Simulation summary

crystal, space group, case, lab value, functional, mean atomic volume [A^3/atom]
Pd8Cu, I4/mmm, -, -, MACE-MPA-0 (machine-learned potential), 15
Ge2SeTe, Pmn2_1, -, -, r2SCAN+rVV10, 26
Cs6OSe2, P-3m1, at p = 0.5 GPa, -, PET-OMAD-S (machine-learned potential), 35
Y5CSe4, I4/m, -, -, DFT-HSE06, 22
A15 Nb, -, -, Nb (Im-3m): volume = 18.56 Å³/atom (diffraction), DFT-r2SCAN, 18
Pd10Au2SeS, I4/mmm, under uniaxial strain of +2% in the [001] direction, -, DFT-r2SCAN, 16
Gd2S3-type Sc2O3, Pnma, -, Sc2O3 (Ia-3): volume = 11.96 Å³/atom (diffraction), DFT-PBEsol, 10
Ga5In2P4Sb3, R3m, -, -, DFT-r2SCAN, 25
HfNbC2, P4/mmm, -, -, r2SCAN+rVV10, 12
C7H10O5, P1, at p = 2 GPa, "C7H10O5 (P1) at ambient pressure: volume = 8.71 Å³/atom (100 K, diffraction)", r2SCAN+D3(BJ), 7
V2CoAl, Immm, -, -, PET-OMat-S (machine-learned potential), 13
RhCoHgAl, F-43m, -, -, MACE-MPA-0 (machine-learned potential), 15
IrCu5, R32, -0.75% biaxial strain in the (10-10) plane, -, HSE12s, 12
PbCdSe2, P3m1, at 6 GPa, -, DFT-HSE06, 30
LuNi3Si2, P6/mmm, (0001)-plane biaxial strain: +1%, -, PET-OMAD-S (machine-learned potential), 13
InGeP, P3m1, (0001)-plane biaxial strain: +0.75%, -, DFT-r2SCAN, 25